Computed values

B2 RuTi (Pm-3m, #221), at 3 GPa
functional: DFT (PBE)
remark: without LO-TO splitting
highest phonon wavenumber at q = 0 (without LO–TO splitting): 226 cm^-1

CuAlCl4 (P-42c), +0.5% uniaxial strain along [001]
functional: MACE-MPA-0+D3(BJ) (machine-learned potential)
cell volume per atom: 24 Å³ per atom
experimental value: unstrained CuAlCl4 (Pna21): volume = 25.06 Å³/atom (293 K, diffraction)

LuNi2In4 (Pnma)
functional: DFT (PBE)
cell volume per atom: 20 Å³ per atom

rhombohedral AlIn3P2Sb2 (R3m, #160), +1% uniaxial strain along [11-20]
functional: DFT (PBEsol)
E(ε) − E(0): 0.415 meV atom⁻¹
σ (uniaxial, tension positive): 0.569 GPa

tetragonal O6SbSr2Ta (I4/m, #87), on the lattice of Ca2SbTaO6
functional: DFT (PBE)
mean NN distance: 2.120 Å
⟨dNN⟩ (Sr site, 4-fold coordination): 2.554 Å

orthorhombic NbW (Cmmm, #65), at 12 GPa
functional: DFT (PBE)
lattice constant a: 3.180 Å
lattice parameter b: 4.485 Å
c: 4.532 Å
mass per unit volume: 14.22 g cm⁻³
mean NN distance: 2.749 Å
shortest bond length from Nb to its first coordination sphere: 2.749 Å

rhombohedral Ga2NP (R3m, #160), on the lattice of Al2NP
functional: DFT (PBE)
density of electronic states g(E) within roughly 0.2 eV on either side of the Fermi level: 0.075 states/eV per atom

cubic rubidium copper trifluoride, on the lattice of RbMnF3
functional: DFT (PBEsol)
mean NN distance: 2.278 Å
⟨dNN⟩ (Cu site, 6-fold coordination): 2.104 Å

trigonal Si3Sn13 (P3m1, #156)
functional: MACE-MPA-0 (machine-learned potential)
E_f: 0.1 eV atom⁻¹

rhombohedral AgCu3O2 (R-3m, #166)
functional: DFT (PBEsol)
remark: doubtful
c: 9.205 Å

Ag2Au2TeSe (Amm2)
functional: SevenNet-0 (machine-learned potential)
Hill shear modulus: 6.01 GPa
VRH-averaged elastic modulus E: 16.83 GPa

trigonal zinc germanium nitride (P3m1, #156), on the lattice of ZnSiN2
functional: revPBE
remark: without LO-TO splitting
highest phonon wavenumber at q = 0 (without LO–TO splitting): 827 cm^-1
experimental value: unstrained ZnGeN2 (Pna21): highest zone-centre phonon = 785.9 cm⁻¹ (single crystal, polarized micro-Raman)

monoclinic O4SiSn (P2, #3), +2% biaxial strain in the (001) plane, other dimensions held
functional: rigid-ion Morse (force field)
E(ε) − E(0): 1.165 meV atom⁻¹
mean in-plane stress (negative in compression): 0.531 GPa

tetragonal Al2LuO6Y (P4/mmm, #123), at 6 GPa
functional: DFT (PBEsol)
average electron effective mass: 0.44 m0

tetragonal LaO6Sc2Y (P4/mmm, #123)
functional: MACE-MPA-0 (machine-learned potential)
E_f: -3.4 eV atom⁻¹

orthorhombic Al3Mg (Cmmm, #65), -3% biaxial strain in the (001) plane
functional: MEAM (force field)
lowest optical-branch frequency at the BZ center (negative for an imaginary mode): 149.6 cm^-1

orthorhombic SiSn (Imm2, #44)
functional: MACE-MPA-0 (machine-learned potential)
bulk elastic modulus: 56 GPa

cubic BaZrO3 (Pm-3m), -0.8% uniaxial strain along [111]
functional: DFT-LDA
remark: doubtful
static relative permittivity: 54
experimental value: unstrained BaZrO3 (Pm-3m): static permittivity = 40 (ceramic, at 7 GHz)

hexagonal HfN2Zr (P-6m2, #187)
functional: DFT (PBEsol)
mass per unit volume: 10.40 g cm⁻³
mean NN distance: 2.285 Å
lattice constant a: 3.084 Å
c: 5.772 Å
⟨dNN⟩ (Zr site, 6-fold coordination): 2.307 Å

monoclinic Pb4SSe2Te (Cm, #8)
functional: GFN1-xTB (tight binding)
lowest optical-branch frequency at the BZ center (negative for an imaginary mode): 25.17 cm^-1

monoclinic GeN2OSi (P2_1, #4), +3% biaxial strain in the (100) plane
functional: HSE06@PBE
calculated band gap Eg: 4.7 eV

Th2FeS5 (C2/c), spins alternating (001) planes
functional: HSE06 hybrid DFT
magnetic moment per atom: 0.0 Bohr magnetons per atom

2H-silver gallium oxide, -2.4% biaxial strain in the (0001) plane
functional: GW (G₀W₀@PBE)
calculated minimum vertical band gap: 2.761 eV
experimental value: unstrained AgGaO2 (β, cristobalite structure, Pna21): band gap = 2.18 eV

orthorhombic MoW (Cmmm, #65), +4.5% biaxial strain in the (010) plane
functional: DFT-LDA
lowest optical-branch frequency at the BZ center (negative for an imaginary mode): 100.2 cm^-1

W2S3Se (P-6m2), P-6m2 order with 20% unlike pairs
functional: revPBE
remark: doubtful: it includes the strain energy of another functional's geometry
energy relative to the P3m1 ordering: 0.695 meV atom⁻¹

rhombohedral In5Sn (R32, #155)
functional: PET-MAD-S 1.6 (machine-learned potential)
cell volume per atom: 26 Å³ per atom

cubic bismuth monotelluride (Fm-3m, #225)
functional: DFT (PBEsol)
lattice constant a: 6.395 Å
mass per unit volume: 8.548 g cm⁻³
mean NN distance: 3.198 Å
experimental value: a = 6.47 Å (halite, 298 K); BiTe (tsumoite, hexagonal, P-3m1): density = 8.16 g/cm³

orthorhombic yttrium orthoaluminate (Imma, #74)
functional: DFT-LDA
average electron effective mass: 0.77 m0

trigonal Cd2SeTe (P3m1, #156), -1.6% biaxial strain in the (0001) plane
functional: PET-OMat-S (machine-learned potential)
cell volume per atom: 32 Å³ per atom

Cd2Si2As3Br3 (Cm)
functional: DFT-LDA
density of electronic states g(E) within roughly 0.2 eV on either side of the Fermi level: 0.179 states/eV per atom

trigonal Mo4S2SeTe5 (P3m1, #156), +1% uniaxial strain along [11-20]
functional: rev-vdW-DF2
cell volume per atom: 23 Å³ per atom

calcite-type GaBO3 (R-3c), -2.4% biaxial strain in the (0001) plane
functional: DFT (PBEsol)
cell volume per atom: 8 Å³ per atom
experimental value: unstrained GaBO3 (R-3c): volume = 8.53 Å³/atom (100 K, diffraction)